{"formula": "thenardite (Na₂SO₄)", "sg": "Fddd, no. 70", "xc": "PBEsol", "computed band gap [eV]": 5.07}
{"formula": "trigonal ordered CdS₀.₅Se₀.₅", "sg": "P3m1, no. 156", "case": "(0001) plane strained biaxially by -4.5%", "xc": "Stillinger-Weber (force field)", "lowest optical phonon at the zone centre (negative if imaginary) [cm⁻¹]": 85.29}
{"formula": "hexagonal SbTaP₂Cl₂", "sg": "P6̄m2, no. 187", "case": "lattice fixed to that of SbTaAs₂Cl₂", "xc": "rev-vdW-DF2", "computed band gap [eV]": 0.00}
{"formula": "monoclinic ordered Hf₀.₅Zr₀.₅O₂", "sg": "Pc, no. 7", "xc": "PBE", "computed band gap [eV]": 3.87}
{"formula": "tetragonal AgRhBaAs₂", "sg": "I4̄m2, no. 119", "case": "(001) plane strained biaxially by +3%", "xc": "PBE", "computed band gap [eV]": 0.00}
{"formula": "ideal β-cristobalite GeO₂", "xc": "PET-OMat-S (machine-learned potential)", "volume [Å³/atom]": 21.2, "experimental value": "GeO2 (P42/mnm): volume 9.21 Å³/atom (diffraction)"}
{"formula": "hexagonal In₂CdSiO₆", "sg": "P6̄m2, no. 187", "xc": "r²SCAN+D3(BJ)", "remark": "doubtful: it includes the strain energy of another functional's geometry", "energy of formation [eV/atom]": -1.75}
{"formula": "orthorhombic NbLaBa₂O₆", "sg": "Amm2, no. 38", "case": "at 7.5 GPa", "xc": "r2SCAN", "lattice constant a [Å]": 8.176, "lattice constant b [Å]": 6.297, "lattice constant c [Å]": 6.326, "density [g/cm³]": 6.143, "mean distance to the nearest neighbour [Å]": 2.119, "mean distance from the La site to its 6 nearest neighbours [Å]": 2.296}
{"formula": "trigonal AlGaPSb", "sg": "P3m1, no. 156", "xc": "PBEsol", "lattice constant a [Å]": 4.082, "lattice constant c [Å]": 6.764, "density [g/cm³]": 4.243, "mean distance to the nearest neighbour [Å]": 2.446, "shortest distance from P to its first shell of neighbours [Å]": 2.373, "longest distance from P to its first shell of neighbours [Å]": 2.458}
{"formula": "orthorhombic OsRu", "sg": "Cmmm, no. 65", "xc": "PBE", "density [g/cm³]": 16.56, "mean distance to the nearest neighbour [Å]": 2.681, "lattice constant a [Å]": 2.736, "lattice constant b [Å]": 4.612, "lattice constant c [Å]": 4.629, "mean distance from the Os site to its 14 nearest neighbours [Å]": 2.859}
{"formula": "tetragonal Al₂YLaO₆", "sg": "P4/mmm, no. 123", "xc": "PBE", "mean electron mass [m_e]": 0.52}
{"formula": "rhombohedral RhCo₃", "sg": "R3̄m, no. 166", "xc": "MACE-MPA-0 (machine-learned potential)", "shear modulus (Hill average) [GPa]": 110.0, "Young's modulus (Hill average) [GPa]": 280.9, "elastic constant C11 [GPa]": 393.1, "elastic constant C12 [GPa]": 141.6, "elastic constant C13 [GPa]": 107.8, "elastic constant C33 [GPa]": 387.8}
{"formula": "K2NiF4-type HfSr₂O₄", "xc": "PBEsol", "mean electronic relative permittivity": 4.141, "long-wavelength refractive index (mean over directions)": 2.035, "birefringence (extraordinary less ordinary index)": 0.026}
{"formula": "tetragonal RuSrO₃", "sg": "I4/mcm, no. 140", "case": "(001) plane strained biaxially by +1.6%", "xc": "PBEsol", "volume [Å³/atom]": 12.1, "experimental value": "unstrained RuSrO3 (Pnma): volume 12.08 Å³/atom (diffraction)"}
{"formula": "In2GaAlS6", "sg": "P-6m2", "case": "at 3 GPa", "xc": "PBE", "change in volume [%]": -3.632}
{"formula": "tetragonal AlRu₂Nb", "sg": "P4/mmm, no. 123", "xc": "LDA", "elastic Debye temperature [K]": 489.4}